First-principles data

When bulk MgSe (zincblende, F-43m) is measured, the band gap is 4.0 eV.
Task: estimate the HSE06@PBE result for a (110) slab of zinc-blende MgSe (film thickness 4.2 Å).
Answer: calculated direct gap E$_{g}$,dir 4.019 eV

Q: What does DFT (LDA) give for InAlO$_{3}$ (R32)?
A: The ΔE$_{f}$ is -2.56 eV atom⁻¹.

Experiment gives bulk KSbS2 (C2/c) a band gap of 1.67 eV (polycrystal, 300 K, database entry flagged as not calculated).
Task: estimate the PBE0@PBE result for a (001) slab of KSbS$_{2}$ (C2/c) (film thickness 11.7 Å).
Answer: calculated band-gap energy 2.83 eV

Q: What does DFT-PBE give for a (11$\bar{2}$0) slab of MoSiC$_{2}$ (P6$_{3}$mc) (film thickness 4.7 Å)?
A: The specific surface energy is 1.71 J m⁻².

Q: What does PBE+D3(BJ) give for a freestanding sheet of In$_{3}$GaSe$_{4}$ (Pm) (thickness 1 layer) (remark: doubtful)?
A: The conduction band minimum below the vacuum level is 4.37 eV.

As measured, VN (Fm-3m) has a = 4.14 Å (cF8) and a density of 6.102 g/cm³ (NaCl type, X-ray density).
Task: estimate the DFT (LDA) result for VN (Fm$\bar{3}$m).
Answer: a-axis length 4.047 angstrom, D$_{calc}$ 6.510 g/cm3, average nearest-neighbour interatomic distance 2.023 angstrom and mean nearest-neighbour (NN) distance of nitrogen for a coordination number of 6 2.023 angstrom

Q: What does optB88-vdW give for a (010) slab of ZrTiSi$_{2}$ (Pmc2$_{1}$) (film thickness 15.5 Å) (remark: doubtful: it includes the strain energy of another functional's geometry)?
A: The specific surface energy is 2.40 J m⁻².

Q: What does DFT-PBE give for N substituting for C in Rb2PtC2 (P-3m1) (1 in 12) (remark: doubtful)?
A: The calculated largest energy gap near the Fermi level is 0.856 eV.

Q: What does rVV10 give for a neutral N vacancy in MoN (P63/mmc) (32-atom cell)?
A: The near-Fermi-level density of states (DOS, window half-width ≈ 0.4 eV) is 0.406 states/eV per atom.

Q: What does rev-vdW-DF2 give for Cd substituting for Ca in Ca2Cu6P5 (Fmmm) (1 in 4)?
A: The near-Fermi-level density of states (DOS, window half-width ≈ 0.4 eV) is 0.250 states/eV per atom.

Task: estimate the HSE06@PBE result for PbSnO$_{2}$ (P4/nmm).
Answer: calculated direct gap E$_{g}$,dir 2.400 eV

Task: estimate the DFT (r2SCAN) result for a neutral Mo vacancy (site 1 of 2) in TaWMo2N4 (P2/m) (32-atom cell, from the pure elements).
Answer: ΔE$_{f}$ 0.22 eV

Task: estimate the DFT-PBE result for TiCoSi (P-62m).
Answer: near-Fermi-level density of states (DOS, window half-width ≈ 0.4 eV) 0.734 states/eV per atom

Task: estimate the revPBE result for a (0001) slab of Li$_{3}$Ga$_{2}$ (R$\bar{3}$m) (film thickness 18.4 Å).
Answer: specific surface energy 1.58 J m⁻²

Q: What does DFT-PBE give for Ga$_{4}$AlAs$_{2}$Sb$_{3}$ (P1)?
A: The a-axis length is 4.266 angstrom, the unit-cell edge length b is 7.370 angstrom, the lattice parameter c is 9.516 angstrom, the D$_{calc}$ is 4.990 g/cm3, the average nearest-neighbour interatomic distance is 2.569 angstrom and the mean nearest-neighbour (NN) distance of arsenic for a coordination number of 4 is 2.527 angstrom.

Task: estimate the rev-vdW-DF2 result for O1-NiO$_{2}$.
Answer: cell volume per atom 9.8 Å^3/atom

Task: estimate the DFT (r2SCAN) result for I substituting for S (next to 1 Cd and 3 Hg) in CdHgS2 (R3m) (1 in 14).
Answer: a-axis length 4.242 angstrom, lattice parameter c 20.66 angstrom, ⟨d⟩ from the doped site to its 4 NNs 3.055 angstrom and relative change in volume per atom 3.960 %

Task: estimate the DFT-PBE result for a Nb-on-Hf substitution (Nb$_{\mathrm{Hf}}$) in cubic Laves phase HfZn$_{2}$ (sublattice concentration 1/8) (remark: doubtful).
Answer: near-Fermi-level density of states (DOS, window half-width ≈ 0.4 eV) 0.874 states/eV per atom

Task: estimate the HSE06@PBE result for a (010) slab of SnSi$_{5}$ (Imm2) (11.9-Å-thick slab passivated with hydrogen).
Answer: calculated direct gap E$_{g}$,dir 1.199 eV

Q: What does DFT-PBE give for a (111) slab of fluorite-type NiSi$_{2}$ (film thickness 15.6 Å) (remark: doubtful: it includes the strain energy of another functional's geometry)?
A: The specific surface energy is 1.03 J m⁻².

Q: What does r²SCAN+rVV10 give for Cd$_{2}$HgSTe$_{2}$ (Imm2)?
A: The calculated band-gap energy is 0.43 eV.

As measured, Mn2V2O7 (C2/m) has a volume of 12.85 Å³/atom (diffraction).
Task: estimate the MACE-MPA-0 (machine-learned potential) result for Mn$_{2}$V$_{2}$O$_{7}$ (C2/m).
Answer: cell volume per atom 13.5 Å^3/atom

Q: What does DFT (LDA) give for Sb substituting for Cd in CdCl2 (R-3m) (25% Sb)?
A: The net spin magnetization integrated over the cell is 1 μB and the maximum spin magnetic moment on a single atom is 0.448 μB.

Task: estimate the DFT (r2SCAN) result for an Y-on-Zr substitution (Y$_{\mathrm{Zr}}$) (site 2 of 2) in HfZr$_{3}$O$_{8}$ (Amm2) (sublattice concentration 1/6).
Answer: net spin magnetization integrated over the cell 1 μB and maximum spin magnetic moment on a single atom 0.106 μB